Computed values

At the HSE06 hybrid DFT level, Ru2LaGe2 (No. 139) shows a theoretical band gap of 0.00 eV.
At the HSE03 level, a (0 0 1)-oriented V2Nb2C3 surface (No. 12) (thickness t = 14.9 Å) shows a theoretical band gap of 0.00 eV.
According to HSE06 hybrid DFT, Al2FeCrMg2O8 (No. 44) (remark: not the ground state; doubtful) has a theoretical band gap of 2.49 eV.
According to DFT-LDA, Au2Sc3Mg (No. 123) has a theoretical band gap of 0.00 eV.
According to rMS-RPBEl, a (1 0 0)-oriented Cu5Au surface (No. 65) (thickness t = 5.5 Å) has a theoretical band gap of 0.00 eV.
According to r2SCAN meta-GGA, half-Heusler TiNiGe (F-43m) has a theoretical band gap of 0.75 eV.
At the HSE06 hybrid DFT level, PtNiRh2Ge2 (No. 115) shows a theoretical band gap of 0.00 eV.
Measurements on ZnSrO2 (Pnma) find a band gap of 3.95 eV (nanostructure, optical absorption edge). According to PBEsol+U, ZnSrO2 (No. 152) has a theoretical band gap of 2.45 eV.
According to HSE06 hybrid DFT, Ta2MgSe2S2 (No. 58) has a theoretical band gap of 0.75 eV.
According to r2SCAN meta-GGA, a (0 0 1)-oriented SnIrY surface (No. 62) (thickness t = 11.9 Å) has a theoretical band gap of 0.00 eV.
At the PBEsol+DMFT level, a (1 0 0)-oriented RuRb2Cl5Br surface (No. 107) (thickness t = 7.0 Å) shows a theoretical band gap of 0.73 eV.
At the HSE06 hybrid DFT level, a (1 0 1)-oriented MoHf4Ge3 surface (No. 140) (thickness t = 4.7 Å) shows a theoretical band gap of 0.00 eV.